First-principles data

Task: estimate the HSE06@PBE result for a (010) slab of In₂AlAs₂Sb [Imm2, No. 44] (8.6 Å thin film).
Answer: calculated smallest direct gap 1.261 eV

Q: What does HSE06@PBE give for a (100) slab of ordered Cs₀.₅Rb₀.₅O [Imm2, No. 44] (4.2 Å thin film)?
A: The calculated smallest direct gap is 2.369 eV.

Task: estimate the PBE0@PBE result for a film, in (101) orientation, of germanium dioxide (thickness: approx. 7 Å).
Answer: calculated smallest direct gap 3.551 eV

Task: estimate the non-SCC DFTB+LJ (tight binding) result for BN [Fmm2].
Answer: calculated smallest direct gap 3.843 eV
As measured, BN (hexagonal (layered), P63/mmc) has a smallest direct gap of 6.42 eV (film, 300 K, photocurrent excitation spectroscopy).

Q: What does HSE06@PBE give for an atomically thin sheet of CdI2-type hafnium diselenide (1-layer-thick film)?
A: The calculated smallest direct gap is 2.420 eV.
Experiment gives bulk HfSe2 (1T, P-3m1) a smallest direct gap of 2.02 eV (reflectivity).

Task: estimate the DFT (PBE) result for ordered Sr₀.₅Ba₀.₅H₂ [P4/mmm, No. 123].
Answer: calculated smallest direct gap 1.066 eV

Task: estimate the HSE06@PBE result for an atomically thin sheet of MoSeTe [P3̄m1, No. 164] (3-layer slab).
Answer: calculated smallest direct gap 1.802 eV

Q: What does hybrid DFT (HSE06) give for a (0001) slab of magnesium phosphide [P3̄m1, No. 164] (13.0 Å thin film)?
A: The calculated smallest direct gap is 2.609 eV.
Experimentally, bulk Mg3P2 (Ia-3) has a band gap of 1.6 eV (approximate value).

Task: estimate the PBE+D3(BJ) result for an atomically thin sheet of CaAsTe₃ [R3̄, No. 148] (3-layer slab).
Answer: calculated smallest direct gap 0.615 eV

Task: estimate the PBE+D3(BJ) result for a sheet of InGaSe2 [R3m] (1 layer).
Answer: calculated smallest direct gap 1.644 eV

Q: What does PBE0@PBE give for a film, in (101̄0) orientation, of cadmium telluride (thickness ≈ 12 Å, Se substituted for the outermost Te)?
A: The calculated smallest direct gap is 2.399 eV.

Task: estimate the hybrid DFT (HSE06) result for GeSb2Te4 [R3m].
Answer: calculated smallest direct gap 0.438 eV

Q: What does PBE+D3 give for an atomically thin sheet of ordered Sb₂Se₁.₅S₁.₅ [Pmn2₁, No. 31] (2-layer slab)?
A: The calculated smallest direct gap is 1.036 eV.
In the lab, Sb2Se1.5S1.5 (alloy, Pnma) shows a band gap of 1.33 eV (nanostructure, optical absorption).

Q: What does hybrid DFT (HSE06) give for a (100) slab of LiMgAs [P4/nmm, No. 129] (7.9 Å thin film)?
A: The calculated smallest direct gap is 0.681 eV.

Q: What does DFT (PBE) give for a (110) slab of ordered Ge₀.₅Si₀.₅O₂ [C222₁, No. 20] (5.1 Å thin film)?
A: The calculated smallest direct gap is 4.262 eV.

Task: estimate the PBE0@PBE result for calcium cyanamide [R3̄m, No. 166].
Answer: calculated smallest direct gap 6.373 eV